Calculated properties

We ran DFT-r2SCAN on Ti5Mo2C7 (space group R-3m) and found that its cell parameter a is 3.057 Å and its unit-cell parameter c is 52.80 Å.
When Rb2NaP (space group P63/mmc) is calculated with PET-OMAD-S (machine-learned potential), the isotropic shear modulus μ (Hill approximation) is 8.86 GPa, the Young's modulus (Voigt–Reuss–Hill average) is 22.26 GPa, the elastic stiffness coefficient c11 is 31.63 GPa, the elastic stiffness coefficient c12 is 12.51 GPa, the elastic stiffness coefficient c13 is 9.85 GPa and the elastic stiffness coefficient c33 is 17.16 GPa.
When the (110) face of silver monochloride (AgCl) (space group P42/mnm) (17.5-Å-thick slab) is calculated with DFT-HSE06 (remark: doubtful: the cells may differ in a second way, such as a distortion that only some of them made, so their differences needn't come from the stated change), the calculated direct band gap is 2.850 eV. Measurements on bulk AgCl (phase not stated) find a smallest direct gap of 5.46 eV (4.2 K, exciton peak plus binding energy, optical absorption).
When SrMg2PtGe (space group I4mm) is calculated with DFT-r2SCAN, the V/N is 22.5 A^3/atom.
We ran vdW-DF on neutral antisite Co on the Fe sublattice in BaFeCoP2 (space group I-4m2) (25-atom supercell, referenced to the pure elements) (remark: doubtful: it includes the strain energy of another functional's geometry) and found that its energy of formation is -0.03 eV.
When the (010) surface of RbVO3 (space group Pbcm) (5.7 Å film) is calculated with DFT-HSE06, the calculated direct band gap is 4.642 eV. Experimentally, bulk RbVO3 (Pbcm) has a band gap of 3.1 eV (powder, 295 K, diffuse reflectance).
When a P-on-Te substitution (next to 3 Sc) in Sc2GeSb2Te7 (space group P-3m1) (1-in-21 replacement) is calculated with r²SCAN+rVV10+SOC (remark: doubtful), the energy of substitution is 1.21 eV.
We ran DFT-PBEsol on a (010) thin film of Hf2ZnSi (thickness ≈ 9 Å, indices referred to the ordered cell, Ga substituted for the outermost Zn) and found that its WF is 4.11 eV.
When a W-on-Ir substitution in Cu3Au-type TiIr3 (1-in-24 replacement) is calculated with DFT-HSE06, the energy of substitution is 1.20 eV.
We ran BEEF-vdW on Ti2Al5 (space group P-1) and found that its density of states N(E) averaged over approximately E_F ± 0.4 eV is 0.617 states/eV per atom.
When the (100) surface of NbPd4 (space group I4/m) (9.4 Å film) is calculated with DFT-PBEsol, the density of states N(E) averaged over approximately E_F ± 0.2 eV is 0.678 states/eV per atom.
We ran DFT-r2SCAN on the (101) face of MoIr3Al2 (space group P4/mmm) (13.8-Å-thick slab) and found that its γ_surf is 2.80 J m⁻².
When Cu4InSn2Bi (space group Pmm2) is calculated with SG4, the ΔH_f is -0.03 eV atom⁻¹.
We ran DFT-r2SCAN on Fr2ScInCl6 (space group Fm-3m) and found that its hole effective mass m_h* harmonically averaged over directions is 0.663 m₀.
When the (001) face of Ru6Al5P (space group Immm) (6.3-Å-thick slab) is calculated with DFT-PBEsol, the γ_surf is 2.46 J m⁻².
When neutral antisite Ir on the Ga sublattice in Zr4IrGa (space group P4/mcc) (24-site supercell) is calculated with DFT-HSE06, the density of states N(E) averaged over approximately E_F ± 0.4 eV is 0.967 states/eV per atom.